First-principles data

* trigonal Te (P3121), -1% biaxial strain in the (0001) plane: GW (G0W0 from PBE) calculated bandgap energy 0.4 eV [expt.: unstrained Te (hexagonal, P3121): band gap 0.32 eV (electrical conductivity)]
* Zn3S2Se (Cc), -2.4% [100] uniaxial strain: GLLB-SC calculated bandgap energy 3.4 eV
* HfSn2GeO8 (Cmm2): LDA calculated bandgap energy 2.0 eV
* ordered Hf0.5Zr0.5Cl3 (P312), 3 GPa: LDA calculated bandgap energy 0.0 eV
* CsCl-type rubidium iodide: GW (G0W0 from PBE) calculated bandgap energy 5.4 eV [expt.: RbI (rocksalt, Fm-3m): band gap 6.1 eV]
* PbPS3, free-standing 2D crystal: HSE06@PBE calculated bandgap energy 2.8 eV
* MgO, sheet: LDA calculated bandgap energy 3.0 eV
* calcium zirconium oxide (P3m1): LDA calculated bandgap energy 3.6 eV
* Ga4B3P7 (Cm), +3% [001] uniaxial strain: PBEsol calculated bandgap energy 0.6 eV
* CaAl2 (P6/mmm), input structure in space group P6/mmm: PBEsol calculated bandgap energy 0.0 eV
* SnPbSeTe (Pm): HSE06 calculated bandgap energy 0.2 eV
* Pb2ScTaO6 (Pmm2): LDA calculated bandgap energy 2.4 eV
* novgorodovaite (CaCH2O3Cl): HSE06@PBE calculated bandgap energy 5.2 eV
* BaCdF4 (P4/mmm): GW (G0W0 from PBE) calculated bandgap energy 6.4 eV
* Na3OCl (Pm-3m), +2% biaxial strain in (001), no Poisson relaxation: LDA calculated bandgap energy 2.0 eV
* CrVO4-type PVO4 (Cmcm): r2SCAN (remark: not the ground state) calculated bandgap energy 0.7 eV
* hexagonal lanthanum oxysulfide, +6.75% shear deformation between [11-20] and [1-100]: HSE06@PBE calculated bandgap energy 4.3 eV
* SnPbBr4 (P2/m), +3.6% shear deformation between [010] and [001]: SCAN calculated bandgap energy 2.3 eV
* ordered Si0.5Ge0.5 (P-6m2), biaxially strained by -1.5% in the (10-10) plane: GW (G0W0 from PBE) calculated bandgap energy 0.6 eV [expt.: Si0.5Ge0.5 (alloy, amorphous): optical gap 1.43 eV (film, hydrogenated a-Si,Ge:H, about 50 at.% Ge, magnetron sputtered, Tauc plot)]
* SnZnSSe (P-6m2): r2SCAN+rVV10 calculated bandgap energy 1.1 eV
* Mo2Rh (Fm-3m), 3 GPa: PBE calculated bandgap energy 0.0 eV
* AlIn2Ga3N6 (Cm), +1.5% [100] uniaxial strain: PBE calculated bandgap energy 0.9 eV
* SnCdO2 (Aem2): rev-vdW-DF2 (remark: doubtful: the gap is so narrow that the bands may be crossed or inverted) calculated bandgap energy 0.0 eV
* CuNbO3 (R-3c): PBE calculated bandgap energy 0.3 eV [expt.: CuNbO3 (phase not stated): band gap 2.0 eV (approximate)]
* BaLi2S2 (P-3m1): HSE06@PBE calculated bandgap energy 3.7 eV
* sodium bismuth sulfide (R-3m): PBE calculated bandgap energy 1.4 eV [expt.: NaBiS2 (alloy, Fm-3m): band gap 1.4 eV (nanostructure, optical absorption)]
* ordered W0.5Mo0.5SSe (Pm), biaxially strained by -0.5% in the (001) plane: HSE06@PBE calculated bandgap energy 1.2 eV [expt.: W0.5Mo0.5SSe (alloy, P63/mmc): optical gap 1.74 eV (nanostructure, UV-Vis absorbance)]
* PbMgO2 (P4mm): HSE06@PBE calculated bandgap energy 2.7 eV
* YNbO4 (P21), -3% biaxial strain in the (001) plane, other dimensions held: HSE06@PBE calculated bandgap energy 4.5 eV [expt.: YNbO4 (C2/c): optical gap 4.4 eV (at an unstated temperature, from Tauc plots of transmittance, on a single crystal)]
* gallium(III) phosphide (R-3m), 8 GPa: HSE06@PBE calculated bandgap energy 1.3 eV [expt.: GaP (phase not stated) at ambient pressure: band gap 2.25 eV (300 K, thermal band gap)]
* ZrCrN2 (P-3m1), at the lattice parameters of ZrMoN2: PBEsol calculated bandgap energy 0.0 eV
* AlScHf2O7 (C2): r2SCAN calculated bandgap energy 4.6 eV